{"formula": "C2 Mo1 Si1", "sg": "#115", "xc": "PET-MAD-S 1.6 (machine-learned potential)", "shear modulus (Hill average) [GPa]": 56.07, "Young's modulus (Hill average) [GPa]": 153.3, "elastic constant C11 [GPa]": 272.9, "elastic constant C12 [GPa]": 125.2, "elastic constant C13 [GPa]": 169.7, "elastic constant C33 [GPa]": 260.3}
{"formula": "MgZnO2", "sg": "P4/mmm", "case": "-2.4% uniaxial strain along [110], other dimensions held", "xc": "HSE06@PBE", "calculated band gap [eV]": 3.41, "experimental value": "Mg0.5Zn0.5O (alloy): band gap 4.5 eV (film, metastable solid solution)"}
{"formula": "2H-GaSb", "case": "lattice parameters set to AlSb values", "xc": "HSE06", "calculated band gap [eV]": 0.41, "experimental value": "GaSb (P63mc): band gap 0.84 eV (nanostructure, monochromated valence EELS onset)"}
{"formula": "lead zirconium tin oxide Pb₂ZrSnO₆", "sg": "#99", "case": "ε_biax = +1% in the (110) plane", "xc": "PBEsol", "volume [Å³/atom]": 14.3}
{"formula": "Hf1 O4 Si1", "sg": "#5", "case": "at 4 GPa", "xc": "PBEsol", "lattice constant a [Å]": 5.571, "lattice constant b [Å]": 9.271, "lattice constant c [Å]": 6.441, "density [g/cm³]": 5.421, "mean distance to the nearest neighbour [Å]": 1.705, "mean distance from the Hf site to its 4 nearest neighbours [Å]": 2.005, "experimental value": "Hf1 O4 Si1 (tetragonal, I41/amd) at ambient pressure: density 7 g/cm³ (298 K)"}
{"formula": "platinum cobalt nickel silicide PtCoNiSi₆", "sg": "#107", "xc": "PBE", "formation energy [eV/atom]": -0.43}
{"formula": "gallium aluminum oxide Ga₃AlO₆", "sg": "#146", "case": "(0001) in-plane biaxial strain of +3%, no out-of-plane cell relaxation", "xc": "PBE0@PBE", "calculated band gap [eV]": 4.63, "experimental value": "Al0.5Ga1.5O3 (alloy, monoclinic beta, C2/m): band gap 5.15 eV (film, XPS energy loss onset)"}
{"formula": "C15 YIr₂", "case": "(001) in-plane biaxial strain of -1.5%, no out-of-plane cell relaxation", "xc": "vdW-DF", "density of states within about 0.2 eV of the Fermi level [states/eV per atom]": 0.540}
{"formula": "PbCdSSe", "sg": "P3m1", "case": "-0.5% uniaxial strain along [11-20]", "xc": "PBEsol", "volume [Å³/atom]": 24.5}
{"formula": "SnGeSe2", "sg": "Pmc21", "case": "-4.5% uniaxial strain along [100]", "xc": "rVV10", "lowest optical phonon at the zone centre (negative if imaginary) [cm⁻¹]": 29.19}
{"formula": "K4P3Br3", "sg": "Cm", "xc": "PET-OMAD-S (machine-learned potential)", "volume [Å³/atom]": 39.0}
{"formula": "Mo2 S1 Se3", "sg": "#164", "case": "ε_biax = -1.6% in the (0001) plane", "xc": "PBE+D3(BJ)", "calculated smallest direct gap [eV]": 1.619}
{"formula": "Ba5V4AgO15", "sg": "R-3m", "xc": "PBE+U", "largest spin moment on one atom [μB]": 0.610}
{"formula": "Ge1 O3 Sn1", "sg": "#38", "xc": "MACE-MPA-0 (machine-learned potential)", "volume [Å³/atom]": 13.9}
{"formula": "Ge1 I4 Sn1", "case": "two-dimensional structure, isotropic in-plane strain of -1.5%", "xc": "HSE06+D3(BJ)", "ionization energy [eV]": 6.21}
{"formula": "SnSeS", "case": "sheet", "xc": "r2SCAN+D3(BJ)-ATM", "ionization energy [eV]": 6.49}
{"formula": "sodium bismuth sulfide NaBiS₂", "sg": "#141", "xc": "GLLB-SC", "calculated smallest direct gap [eV]": 1.722, "experimental value": "NaBiS2 (alloy, Fm-3m): band gap 1.4 eV (nanostructure, optical absorption)"}
{"formula": "Al1 B1 N1 P1", "sg": "#8", "case": "+0.5% uniaxial deformation along [001]", "xc": "PBEsol", "density of states within about 0.2 eV of the Fermi level [states/eV per atom]": 0.129, "energy relative to the unstrained cell [meV/atom]": 0.183, "uniaxial stress, positive in tension [GPa]": 1.088}
{"formula": "Hf2 S3 Se1", "case": "two-dimensional structure", "xc": "PBEsol", "remark": "doubtful", "ionization energy [eV]": 6.18}
{"formula": "BaAg2GeS4", "sg": "I-42m", "case": "+2% biaxial strain in the (001) plane", "xc": "PBEsol", "lattice constant a [Å]": 6.868, "lattice constant c [Å]": 7.856, "density [g/cm³]": 4.965, "mean distance to the nearest neighbour [Å]": 2.453, "shortest distance from Ag to its first shell of neighbours [Å]": 2.593, "longest distance from Ag to its first shell of neighbours [Å]": 2.593, "experimental value": "unstrained BaAg2GeS4 (tetragonal, I-42m): a = 6.834 Å, density 4.93 g/cm³ (calculated from X-ray cell)"}
{"formula": "Al2 B3 Ga1 N6", "sg": "#156", "case": "+4.5% [11-20]/[1-100] shear strain", "xc": "mBJ", "hole mass (harmonic mean over directions) [m_e]": 0.795}
{"formula": "gallium phosphide GaP", "xc": "PBE+D3(BJ)", "static dielectric constant": 12.5, "experimental value": "static permittivity 11.1 (cubic)"}
{"formula": "cubic BaTiO3", "sg": "Pm-3m", "case": "at 2 GPa", "xc": "LDA", "volume [Å³/atom]": 12.2, "experimental value": "BaTiO3 (Pm-3m) at ambient pressure: volume 12.86 Å³/atom (diffraction)"}
{"formula": "Ge1 Hf1 Ni1 Si1", "sg": "#6", "xc": "rSCAN", "remark": "doubtful: it includes the strain energy of another functional's geometry", "formation energy [eV/atom]": -0.32}